1. Cu₂GaBSe₄(1 0 1) surface (I-4, No. 82), Se termination above Ga, from the bulk band edges: r2SCAN meta-GGA E_vac − E_VBM 5.0 eV
2. ZnSO4 (Cmcm), (110) surface, ending in half a plane of Zn over O, from the bulk band edges: r2SCAN meta-GGA E_vac − E_VBM 7.6 eV
3. CuMoO4-III (P-1), (001) surface, ending in O over O and Mo, from the bulk band edges: HSE06 hybrid DFT E_vac − E_VBM 9.7 eV
4. K₃DyAs₂S₈(1 1 0) surface (C2/c, No. 15), K termination above As, from the bulk band edges: HSE06 hybrid DFT (remark: 4f levels left out) E_vac − E_VBM 6.2 eV
5. BaIn₂Te₂S₂(0 1 1) surface (Cccm, No. 66), Te termination above S, from the bulk band edges: HSE06 hybrid DFT E_vac − E_VBM 6.2 eV
6. SrSnTeO₆(0001) surface (P312, No. 149), a half-occupied layer of Sr termination above 3 O, from the bulk band edges: r2SCAN meta-GGA E_vac − E_VBM 5.1 eV
7. ordered Mg₀.₂₅Hg₀.₇₅S(1 1 0) surface (P-43m, No. 215), Hg₂S₂ termination above MgHgS₂, from the bulk band edges: r2SCAN+rVV10 E_vac − E_VBM 6.2 eV
8. SiAs₄Se₈(1 0 0) surface (F-43m, No. 216), As₂Se₄ termination above Si, from the bulk band edges: r2SCAN+rVV10 E_vac − E_VBM 5.3 eV
9. calcium tin oxide (CaSnO₃) (Pnma, No. 62), (1 0 0) surface plane, 2 O termination above Ca, from the bulk band edges: r2SCAN meta-GGA E_vac − E_VBM 7.3 eV [expt.: CaSnO3 (Pnma): ionisation energy 8.207 eV (film, 17 nm, in situ UPS)]
10. CdAsP (I212121), (001) surface, ending in 2 As over P, from the bulk band edges: HSE06 hybrid DFT E_vac − E_VBM 5.5 eV
11. ZrGe2O6 (C2/c), (100) surface, ending in O over Ge, O and O, from the bulk band edges: HSE06 hybrid DFT E_vac − E_VBM 9.5 eV
12. Cd₃BeTe₄(1 1 0) surface (P-43m, No. 215), CdBeTe₂ termination above Te, from the bulk band edges: r2SCAN+rVV10 E_vac − E_VBM 5.6 eV
13. stibnite antimony sulfide(2 0 1) surface (Pnma, No. 62), 2 Sb termination above 2 S, 2 S, S (out of SbS), Sb (out of SbS), Sb, a half-occupied layer of S and 2 S, from the bulk band edges: r2SCAN+rVV10 E_vac − E_VBM 5.8 eV
14. MgGe(PO₄)₂(0 0 1) surface (C2/m, No. 12), a half-occupied layer of Ge termination above O, from the bulk band edges: r2SCAN meta-GGA E_vac − E_VBM 6.3 eV
15. LaGaOS₂(0 1 0) surface (Pbcm, No. 57), S termination above La, from the bulk band edges: HSE06 hybrid DFT E_vac − E_VBM 6.4 eV
16. anti-Ruddlesden-Popper Ba₄Sb₂O(1 0 3) surface, a half-occupied layer of Ba termination above Sb, from the bulk band edges: r2SCAN+rVV10 E_vac − E_VBM 2.0 eV
17. AuAsO₄(0 2 1) surface (C2/c, No. 15), O termination above a half-occupied layer of Au and As, from the bulk band edges: HSE06 hybrid DFT E_vac − E_VBM 9.1 eV
18. Ti2FeNiSb2 (R3m), (0001) surface, ending in Ti over Fe, from the bulk band edges: r2SCAN meta-GGA E_vac − E_VBM 3.6 eV
19. tetragonal trirutile CrTa₂O₆(1 0 0) surface, 3 O termination above CrTa₂, from the bulk band edges: r2SCAN meta-GGA E_vac − E_VBM 5.0 eV
20. TlTmS₂(10-110) surface (R-3m, No. 166), S termination above TlTm, from the bulk band edges: HSE06 hybrid DFT (remark: 4f levels left out) E_vac − E_VBM 4.9 eV
21. Ti(CO3)2 (P21/c), (010) surface, ending in 2 O over C, from the bulk band edges: r2SCAN meta-GGA E_vac − E_VBM 8.7 eV
22. KAlTe₂(1 0 1) surface (I4/mcm, No. 140), Te termination above KAl, from the bulk band edges: HSE06 hybrid DFT E_vac − E_VBM 5.3 eV
23. CaZn₇O₈(10-10) surface (P3m1, No. 156), CaZnO₂ termination above Zn₂O₂, from the bulk band edges: r2SCAN meta-GGA E_vac − E_VBM 4.2 eV
24. AlCrF₆(10-14) surface (R-3, No. 148), 2 F termination above AlCrF₂, from the bulk band edges: HSE06 hybrid DFT E_vac − E_VBM 11.0 eV
25. CaCu2O4 (I41/a), (101) surface, ending in half a plane of Cu over Ca, from the bulk band edges: r2SCAN meta-GGA E_vac − E_VBM 5.0 eV
26. Sr₂CaO₃(10-11) surface (P-3m1, No. 164), a half-occupied layer of Ca termination above O, from the bulk band edges: HSE06 hybrid DFT E_vac − E_VBM 4.0 eV
27. BaSrAs2 (P-62m), (11-20) surface, ending in half a plane of Sr over 2 Ba, from the bulk band edges: HSE06 hybrid DFT E_vac − E_VBM 2.8 eV
28. BaLa2Te4 (Cmcm), (130) surface, ending in BaTe over 2 Te, from the bulk band edges: HSE06 hybrid DFT E_vac − E_VBM 5.0 eV
29. Cu₂SiTe₃(0 2 1) surface (Cc, No. 9), a half-occupied layer of Te termination above Cu, Te and Cu, from the bulk band edges: r2SCAN+rVV10 E_vac − E_VBM 4.8 eV
30. B₂AsP(0 0 1) surface (I-42d, No. 122), a half-occupied layer of B termination above AsP, from the bulk band edges: HSE06 hybrid DFT E_vac − E_VBM 5.3 eV
31. MgHgZn2Se4 (I-42m), (102) surface, ending in MgHgZn2Se4 over MgHgZn2Se4, from the bulk band edges: r2SCAN+rVV10 E_vac − E_VBM 6.0 eV
32. alpha-germanium(IV) nitride(10-10) surface, Ge termination above Ge and 2 N, from the bulk band edges: HSE06 hybrid DFT E_vac − E_VBM 6.6 eV